Computed values

At the DFT-HSE06 level, Al3 As1 P1 Sb1 in Cm, #8 shows a volume of 23.9 Å³ per atom.

According to DFT-HSE06, Al1 Pt1 Ta1 in I4mm, #107 has a volume of 15.4 Å³ per atom.

According to DFT-PBEsol, Ti4ZnC2S in P-6m2 has a volume of 12.8 Å³ per atom.

According to DFT (LDA), CdHg3Te4 in Amm2 has a volume of 33.8 Å³ per atom.

According to rVV10, Ge2 Nb1 Si4 Ti2 in C222, #21 has a volume of 15.3 Å³ per atom.

According to SevenNet-0+D3(BJ) (machine-learned potential), Br1 F2 I1 O2 Pb4 in Cmm2, #35 has a volume of 22.7 Å³ per atom.

According to PET-OMat-S (machine-learned potential), Nb1 Ru5 Si4 in P4/mmm, #123 has a volume of 13.3 Å³ per atom.

According to WC, Al1 As3 Ga2 In1 Sb1 in Amm2, #38 has a volume of 25.7 Å³ per atom.

According to DFT-r2SCAN, dihafnium nitride (Hf$_2$N) in Pnnm, #58 has a volume of 15.3 Å³ per atom.

According to PET-OMat-S (machine-learned potential), ordered Rb$_{0.5}$Na$_{0.5}$Br in R$\bar{3}$m, #166 has a volume of 34.8 Å³ per atom.

According to MACE-MPA-0 (machine-learned potential), C2 Fe2 La1 in Fmmm, #69 has a volume of 12.4 Å³ per atom.

At the DFT (LDA) level, ordered Mg$_{0.25}$Zn$_{0.75}$S in P$\bar{4}$3m, #215 shows a volume of 19.4 Å³ per atom.

At the PBEsol+D3(BJ)-ATM level, Br4 Cu2 Zn1 in P$\bar{4}$2m, #111 shows a volume of 23.2 Å³ per atom.

According to HISS, silver(I) arsenate (Ag$_3$AsO$_4$) in P$\bar{4}$3n, #218 has a volume of 14.6 Å³ per atom. Experimentally, it has a volume of 14.31 Å³/atom (diffraction).

At the PET-OMat-S (machine-learned potential) level, ordered HgAs$_{1.25}$P$_{0.75}$ in P1, #1 shows a volume of 27.3 Å³ per atom.

At the PET-OMat-S+D3(BJ) (machine-learned potential) level, ordered Mg$_{0.5}$Zn$_{0.5}$O in P$\bar{6}$m2, #187 (+3% isotropic strain within the (10$\bar{1}$0) plane) shows a volume of 11.6 Å³ per atom.

At the r2SCAN+SOC level, Ga5 In1 Sb7 Sc1 in R3m, #160 shows a volume of 30.7 Å³ per atom.

At the DFT-HSE06 level, O2 Sb2 Te1 in I4/mmm, #139 shows a volume of 18.4 Å³ per atom.

At the vdW-DF2 level, digallium triselenide (Ga$_2$Se$_3$) in C2/m, #12 shows a volume of 28.7 Å³ per atom. In the lab, Ga2Se3 (Cc) shows a volume of 24.56 Å³/atom (diffraction).

At the DFT (LDA) level, Al1 Ca1 F6 In1 in P312, #149 shows a volume of 15.8 Å³ per atom.

At the HSE06+D3(BJ) level, Pt2 S3 Se3 Ta1 in P3m1, #156 shows a volume of 18.9 Å³ per atom.

According to SevenNet-0 (machine-learned potential), I2 Li4 O1 in I4/mmm, #139 has a volume of 19.9 Å³ per atom.

At the PET-OMat-S (machine-learned potential) level, Sn2SiGe2 in R3m shows a volume of 27.9 Å³ per atom.

At the DFT-PBEsol level, Ca2 Rh3 in Immm, #71 shows a volume of 19.8 Å³ per atom.

At the DFT-HSE06 level, Fe5 Ga1 in C2/m, #12 (+2.4% strain applied along the [010] axis) shows a volume of 12.8 Å³ per atom.

According to DFT-PBEsol, Al1 As1 Ga1 N1 in P222$_1$, #17 has a volume of 16.0 Å³ per atom.

At the DFT-r2SCAN level, As1 In4 P1 Sb2 in I$\bar{4}$, #82 (-1% strain applied along the [001] axis) shows a volume of 30.8 Å³ per atom.

According to DFT-HSE06, Re1 Rh2 in Cmcm, #63 (+2% isotropic strain within the (010) plane) has a volume of 14.0 Å³ per atom.

At the vdW-DF-cx level, H1 Rh1 S2 in Pmn2$_1$, #31 (-1% isotropic strain within the (010) plane) shows a volume of 15.5 Å³ per atom.

According to PET-OMat-S+D3(BJ) (machine-learned potential), Al5 Ga1 P6 in P3m1, #156 has a volume of 20.2 Å³ per atom.

According to OFR2, Li1 Lu1 Ni1 Sn1 in F$\bar{4}$3m, #216 (-2% isotropic strain within the (001) plane) has a volume of 15.9 Å³ per atom.

According to DFT-r2SCAN, chalcopyrite BeGeN$_2$ (+1.6% isotropic strain within the (100) plane) has a volume of 9.4 Å³ per atom.